Simulation summary

crystal	symmetry	case	functional	remark	result	experiment
LiMg4Sn2	No. 123	wavelength: 250, thickness: 10	GGA-PBEsol	-	minimum plasma frequency over polarization directions 4.78 eV; ratio of the second-largest to the largest principal plasma energy 0.99; reflectance at 250 nm 76 %; Q_LSP (−ε′/ε″) at 250 nm 2.41; lightness index L* 85; CIELAB a* -4	-
YOCl	No. 156	-	a learned potential, on a structure that the potential relaxed and DFT didn't	-	MLIP-relaxed volume (no DFT relaxation) 19.53 A^3/atom; ΔEf with both energy and relaxation from an ML potential instead of DFT -3.306 eV/atom; ML-potential decomposition energy (negative if stable, structure relaxed by the potential and not by DFT) 215 meV atom⁻¹	YOCl (P4/nmm): volume = 16.75 Å³/atom (diffraction), formation enthalpy = -1005 kJ/mol (powder, 298 K, solution calorimetry in 4 N HCl)
Ba2MgF6	I4/mmm	-	r2SCAN, of the electrons alone	-	optical anisotropy Δn 0.011; optical index n 1.556	-
Sr2AuAs	No. 225	-	HSE06 hybrid DFT	-	calculated smallest valence-to-conduction band separation at the same k-point 1.08 eV	-
K2TiF6	No. 164	-	HSE06 hybrid DFT	-	calculated VBM–CBM gap 7.14 eV	-
NaPdSn	No. 62	-	r2SCAN, from the optical spectrum	-	intraband plasma frequency 4.23 eV	-
ScSn4	Cmcm	wavelength: 633, thickness: 10	GGA-PBEsol	-	minimum plasma frequency over polarization directions 4.74 eV; ratio of the second-largest to the largest principal plasma energy 0.89; reflectance at 633 nm 76 %; Q_LSP (−ε′/ε″) at 633 nm 0.97; lightness index L* 88; CIELAB a* 3	-
Cs3Sn2Sb2Br	I4cm	-	r2SCAN+rVV10	-	density 4.48 g/cm3; E_compound − E_competing phases 29 meV atom⁻¹; cohesive energy 2.87 eV/atom	-
Ga2B4P5O20(PO4)	No. 81	temperature: 300	r2SCAN meta-GGA	-	proportion of heat-carrying phonon scattering due to four-phonon interactions in an r2SCAN BTE calculation at room temperature 26 %; r2SCAN BTE mean free path Λ50 at 50% thermal conductivity accumulation at room temperature 20.2 nm	-
Rb2BeSiO4	F-43m	-	r2SCAN meta-GGA	-	calculated VBM–CBM gap 5.59 eV	-
SrPtGe	P213	-	anisotropic Eliashberg theory in PBEsol	-	superconducting transition temperature from anisotropic Eliashberg theory 0.0 K	-
BaCuSi	No. 198	-	r2SCAN, for the best-conducting or the mean polarisation	above a zero of ε1 at 0.20 eV that is too damped to count	Epl of the lowest plasmon mode (best-conducting or average polarization) 0.96 eV	-
RbSnF3	No. 62	-	HSE06 hybrid DFT	-	calculated smallest valence-to-conduction band separation at the same k-point 4.55 eV	-
K4TiWP4	No. 23	-	r2SCAN+rVV10	the magnetic order is undecided	magnetization M 0.00 μB/atom	-
cubic ZrC	-	-	PBEsol, fully quasi-harmonic	-	full-QHA αV/3 at room temperature (PBEsol) 5.7 10⁻⁶/K	linear thermal expansion coefficient = 6.82 10⁻⁶/K
InTiTaN4	No. 46	-	HSE06 hybrid DFT	-	calculated smallest valence-to-conduction band separation at the same k-point 1.71 eV	-
NaGaI3Br	No. 14	-	G0W0@r2SCAN (with r2SCAN's spin-orbit coupling added)	-	calculated smallest direct gap from G0W0 with spin-orbit coupling 4.68 eV; calculated Eg,dir − Eg (G0W0+SOC) 0.00 eV	-
LiAuSb	No. 216	-	GGA-PBEsol	-	density 8.69 g/cm3; electronic DOS g(EF) 0.38 per eV per atom	-
TaMn2B4	Immm	-	r2SCAN meta-GGA	-	magnetization M 0.66 μB/atom	-
Rb2NiF6	No. 225	-	r2SCAN meta-GGA	-	density 3.84 g/cm3; E_compound − E_competing phases -119 meV atom⁻¹; cohesive energy 3.77 eV/atom	-
CeSi5	No. 71	-	r2SCAN meta-GGA	-	density 4.44 g/cm3; E_compound − E_competing phases 155 meV atom⁻¹; cohesive energy 4.74 eV/atom; electronic DOS g(EF) 0.54 per eV per atom	-
LiMg2In3	No. 51	-	GGA-PBEsol	-	V/N 21.5 A^3/atom	-
high-pressure orthorhombic FeP4	-	-	r2SCAN meta-GGA	-	density 4.24 g/cm3; E_compound − E_competing phases 27 meV atom⁻¹; cohesive energy 3.97 eV/atom	density = 4.22 g/cm³ (orthorhombic high-pressure (p), 298 K, X-ray density)
Bi2TiO5	No. 36	-	r2SCAN meta-GGA	-	magnetization M 0.00 μB/atom	-
YSiTe3	P-31m	temperature: 300	Boltzmann equation in PET-MAD, on a structure that the potential relaxed and DFT didn't	-	orientationally averaged κph at room temperature from the BTE with MLIP force constants 4.27 W/mK; largest eigenvalue of the κl tensor at room temperature (MLIP + BTE) 5.96 W/mK; lowest directional lattice thermal conductivity at room temperature from the Boltzmann transport equation with a machine-learning interatomic potential 0.90 W/mK; ratio of maximum to minimum directional lattice thermal conductivity at room temperature from the Boltzmann transport equation with a machine learning interatomic potential 6.66; direction-averaged LTC in the isotopically pure limit at room temperature (MLP-based phonon BTE) 4.38 W/mK; mean frequency-normalised phonon linewidth at room temperature from MLIP-based Boltzmann transport 0.8 %	-
TiBe2	Fd-3m	-	r2SCAN meta-GGA	-	magnetization M 0.42 μB/atom	-
BaCa2Cl6	No. 162	-	HSE06 hybrid DFT	-	calculated VBM–CBM gap 7.03 eV	-
Si5H3Cl	No. 143	-	r2SCAN with spin-orbit coupling	-	VB-edge spin splitting Δv from r2SCAN 24 meV; valence-band-edge Rashba constant calculated with r²SCAN 0.16 eV Å; r²SCAN VB-edge uniaxial spin fraction 100 %; overall uniaxial spin fraction at the valence band maximum in r²SCAN 100 %; CBM spin splitting (r2SCAN) 0.000 meV	-
LaZnGeH	No. 156	-	r2SCAN meta-GGA	-	magnetization M 0.00 μB/atom	-
Bi3GaSe6	C2	-	r2SCAN+rVV10	-	enthalpy of formation -0.45 eV/atom	-
Sr2Cd2P2Te	R-3m	-	r2SCAN+rVV10	-	magnetization M 0.00 μB/atom	-
BiNb6S8	No. 147	-	r2SCAN+rVV10	-	density 6.31 g/cm3; E_compound − E_competing phases 62 meV atom⁻¹; cohesive energy 5.68 eV/atom; electronic DOS g(EF) 0.31 per eV per atom	-